{"compound": "Hf₃Ti₄CN₆", "space_group": "R3m", "system": "Sn_Ti (site 3 of 4), 25% Sn doping", "method": "hybrid DFT (HSE06)", "density of electronic states g(E) within roughly 0.4 eV on either side of the Fermi level [states/eV per atom]": 0.200}
{"compound": "Cd3ZnS3Se", "space_group": "Amm2", "system": "Al substituting for Zn, 1 in 4", "method": "DFT (PBEsol)", "computed widest gap in the density of states around EF [eV]": 0.682, "computed gap between the highest occupied and lowest unoccupied levels [eV]": 0.000}
{"compound": "HfZr₆N₇", "space_group": "C2/m", "system": "Oᵢ⁰, 28 atoms/cell", "method": "HSE12s", "density of electronic states g(E) within roughly 0.4 eV on either side of the Fermi level [states/eV per atom]": 0.238}
{"compound": "LiCaMgSiN₃", "space_group": "C2/m", "method": "hybrid DFT (HSE06)", "unit-cell parameter a [angstrom]": 5.549, "lattice parameter b [angstrom]": 9.824, "unit-cell edge length c [angstrom]": 5.970, "observed": "a = 5.547, b = 9.844, c = 5.998 Å (single crystal, 293 K, single-crystal X-ray diffraction, on the paper's own axes)"}
{"compound": "wolframite-type magnesium molybdate", "system": "Hf_Mg, 1-in-4 replacement", "method": "DFT (r2SCAN)", "net spin magnetization integrated over the cell [μB]": 2}
{"compound": "L21 ZrNi₂Sn", "method": "DFT-LDA", "remark": "doubtful: it includes the strain energy of another functional's geometry", "formation energy per atom [eV/atom]": -0.6}
{"compound": "ordered ScSe₀.₈S₀.₂", "space_group": "Immm", "system": "(010) surface plane, 8.0 Å slab", "method": "hybrid DFT (HSE06)", "density of electronic states g(E) within roughly 0.2 eV on either side of the Fermi level [states/eV per atom]": 0.435}
{"compound": "ScVAu4", "space_group": "P4/mmm", "system": "(110) surface, 9.7 Å film", "method": "PBEsol+DMFT", "computed Eg [eV]": 0.0}
{"compound": "BaPtZn3", "space_group": "Cmc21", "method": "HISS", "computed Eg [eV]": 0.0}
{"compound": "SnGeSe4", "space_group": "P1", "method": "DFT (r2SCAN)", "remark": "doubtful: it includes the strain energy of another functional's geometry", "formation energy per atom [eV/atom]": -0.3}
{"compound": "Ta₈Co", "space_group": "I4/mmm", "system": "(110) surface plane, 20.3 Å slab", "method": "N12", "WF [eV]": 4.5}
{"compound": "Cd₆Se₅Te", "space_group": "Pm", "system": "Ga_Cd (site 5 of 6), 1-in-12 replacement", "method": "hybrid DFT (HSE06)", "computed widest gap in the density of states around EF [eV]": 0.739, "computed gap between the highest occupied and lowest unoccupied levels [eV]": 0.000}
{"compound": "Sr8Pd5Au", "space_group": "I-4", "system": "Ba substituting for Sr (next to 1 Au and 2 Pd), 1 in 16", "method": "hybrid DFT (HSE06)", "density of electronic states g(E) within roughly 0.4 eV on either side of the Fermi level [states/eV per atom]": 0.423}
{"compound": "TiAg₂Cu₃Al₄", "space_group": "Cm", "system": "(010) surface plane, 4.1 Å slab", "method": "DFT (r2SCAN)", "⟨dNN⟩ [angstrom]": 2.537, "slab thickness between the outermost nuclei [angstrom]": 3.009, "closest atom–atom distance [angstrom]": 2.427}
{"compound": "NiPS", "space_group": "Pca2₁", "system": "V_Ni⁰, 24 atoms/cell", "method": "rMS-RPBEl", "density of electronic states g(E) within roughly 0.4 eV on either side of the Fermi level [states/eV per atom]": 0.446}
{"compound": "Co₃PtAl₄", "space_group": "R3", "method": "PBEsol+DMFT", "largest local d moment surviving at long times in the paramagnet [μB]": 0.315, "maximum short-time (τ = 0) d-shell moment [μB]": 1.374, "quasiparticle mass enhancement factor m*/mb": 1.545}